Simulation summary

- rhombohedral Al6Si5 in R-3c: LMBJ effective mass of electrons 0.29 mₑ
- monoclinic InBiSb2S3Te3 in Pm: mTASK (remark: doubtful) effective mass of electrons 0.27 mₑ
- monoclinic Bi2S3 in P21/m: r2SCAN meta-GGA (remark: doubtful) effective mass of electrons 0.32 mₑ [measured: Bi2S3 (Pnma): electron mass 0.76 m_e (polycrystal, 3.4e+19 carriers per cm³, 295 K)]
- orthorhombic BAl6P2As5 in Imm2, -0.5% biaxial strain in the (001) plane: r2SCAN meta-GGA effective mass of electrons 0.36 mₑ
- tetragonal MgSn3O4 in I4mm, +1.2% shear strain between [110] and [001]: DFT-LDA effective mass of electrons 0.46 mₑ
- orthorhombic Mg8SeTe7 in Pmm2, +4.5% uniaxial strain along [010], other dimensions held: r2SCAN meta-GGA effective mass of electrons 0.21 mₑ
- triclinic Rb2PbHfSe4 in P1: DFT (PBEsol) (remark: doubtful) effective mass of electrons 0.57 mₑ
- epsilon-MoO3: DFT-LDA (remark: doubtful) effective mass of electrons 1.05 mₑ
- C34H24Te2 in C2/c: HSE06+D3(BJ) effective mass of electrons 1.30 mₑ
- triclinic C4Cl4S3 in P-1, at 3 GPa: DFT-LDA effective mass of electrons 0.90 mₑ
- monoclinic GaSiGe2C3N in Pm: HISS+SOC effective mass of electrons 0.36 mₑ
- AsFCl2 in Cm, at 1 GPa: optB88-vdW effective mass of electrons 0.83 mₑ
- Ta2NbAsO10 in Cm: DFT (PBEsol) effective mass of electrons 1.00 mₑ
- trigonal Na2PtC6N6 in P-31m: r2SCAN meta-GGA effective mass of electrons 3.40 mₑ
- cubic KTaO3, +2% biaxial strain in the (110) plane, other dimensions held: DFT (PBEsol) effective mass of electrons 0.40 mₑ [measured: unstrained KTaO3 (perovskite, Pm-3m): electron mass 0.8 m_e (density-of-states, Seebeck coefficient)]
- K4Pb4As2SbP in Cm: r2SCAN meta-GGA effective mass of electrons 0.30 mₑ